Simulation summary

According to r2SCAN meta-GGA, monoclinic Al3PSe3 (Pc, monoclinic) has a high-frequency dielectric constant ε_∞ (r2SCAN) of 5.94. At the r2SCAN meta-GGA level, β-Li3N (P63/mmc, hexagonal) shows a high-frequency dielectric constant ε_∞ (r2SCAN) of 4.84. According to r2SCAN meta-GGA, Ag2ZnGeS4 (I-42m) has a high-frequency dielectric constant ε_∞ (r2SCAN) of 6.58. Experiment gives BN (F-43m) an electronic permittivity of 4.5. According to r2SCAN meta-GGA, rhombohedral BN (R3m, rhombohedral) has a high-frequency dielectric constant ε_∞ (r2SCAN) of 4.47.